First-principles data

Calculations on Ag3PTe2S2 [Pc] with DFT-PBEsol yield a volume of 25.1 Å³ per atom.
Calculations on MoTa2Ge2Si4 [C2] (pressurized to 12 GPa) with PET-OMat-S (machine-learned potential) yield a volume of 14.0 Å³ per atom.
Calculations on W3NbSe8 [Pmm2] with GFN1-xTB (tight binding) yield a volume of 18.5 Å³ per atom.
With MS-B86bl, we obtain for Pb3InAg4Ba2 [P-4m2] a volume of 28.2 Å³ per atom.
With r²SCAN+D3(BJ)-ATM, we obtain for C6H6In2F2O4 [P-1] (pressurized to 2 GPa) a volume of 10.0 Å³ per atom.
Calculations on Ag4SiCO6 [Pm] with DFT (LDA) yield a volume of 11.8 Å³ per atom.
Calculations on TaMo [Fd-3m] with r²SCAN+SOC yield a volume of 16.6 Å³ per atom.
Calculations on orthorhombic Bi2Se3 (under biaxial strain of +0.75% in the (001) plane) with DFT-PBEsol yield a volume of 27.7 Å³ per atom. In the lab, unstrained Bi2Se3 (Pnma) shows a volume of 28.11 Å³/atom (diffraction).
Calculations on MgFeMnV [P-43m] with r²SCAN+rVV10 (remark: doubtful) yield a volume of 14.8 Å³ per atom.
Calculations on WSr3O6 [C2/m] (under biaxial strain of +2% in the (010) plane) with SevenNet-l3i5 (machine-learned potential) yield a volume of 15.8 Å³ per atom.
Calculations on α-Fe with DFT (LDA) yield a volume of 10.4 Å³ per atom. Experimentally, it has a volume of 11.73 Å³/atom (diffraction).
Calculations on NaSbTe2 [Amm2] (P1 order with 50% unlike pairs) with DFT-HSE06 yield a volume of 31.5 Å³ per atom.